Calculated properties

CuMnHfS4 (space group Imma) was studied in r2SCAN, where its largest spin moment within a sphere equals 3.76 μB, its mean spin splitting in the top 1 eV of filled states equals 0.054 eV, its mean spin splitting in the bottom 1 eV of empty states equals 0.081 eV, its largest spin polarisation of a current equals 23 % and its best other order less best altermagnet equals 1.8 meV per magnetic atom.
Within r2SCAN, Mn1 Ru5 Si4 (space group P4/mmm, No. 123) is found to have a largest spin moment within a sphere of 3.66 μB.
Ba1 La2 O5 Ti1 (space group Immm, No. 71) was studied in r2SCAN+U, where its largest spin moment within a sphere equals 0.60 μB.
Within r2SCAN+U, F6 Ni1 V1 (space group P-1, No. 2) is found to have a largest spin moment within a sphere of 1.75 μB.
Within r2SCAN, Sb9 V6 Zr2 (space group P4/nmm, No. 129) is found to have a largest spin moment within a sphere of 1.74 μB, a mean spin splitting in the top 1 eV of filled states of 0.026 eV, a mean spin splitting in the bottom 1 eV of empty states of 0.021 eV and a best other order less best altermagnet of -8.7 meV per magnetic atom.
Within r2SCAN, Ca1 Co2 Ge1 N1 (space group Cmcm, No. 63) is found to have a largest spin moment within a sphere of 1.03 μB.
Cu2 Fe1 O4 Sc1 (space group P-3m1, No. 164) was studied in r2SCAN+U, where its largest spin moment within a sphere equals 4.00 μB.
Within r2SCAN, HfCoRuSn (space group F-43m) is found to have a largest spin moment within a sphere of 1.42 μB.
orthorhombic LiCuVO4 was studied in r2SCAN+U, where its largest spin moment within a sphere equals 0.71 μB and its best other order less best altermagnet equals -8.5 meV per magnetic atom. When it is measured, the ordered moment is 0.31 μB (orthorhombically distorted inverse spinel, single crystal, for Cu, elastic neutron diffraction).
Within r2SCAN+U+rVV10, falottaite (MnC2O4·3H2O) is found to have a largest spin moment within a sphere of 4.26 μB and a best other order less best altermagnet of -5.0 meV per magnetic atom.
Within r2SCAN+rVV10, Ni1 Te4 V1 (space group C2/m, No. 12) is found to have a largest spin moment within a sphere of 1.75 μB.
Within r2SCAN+rVV10, Fe1 Rb3 S3 (space group Cmce, No. 64) is found to have a largest spin moment within a sphere of 3.50 μB and a best other order less best altermagnet of -143 meV per magnetic atom.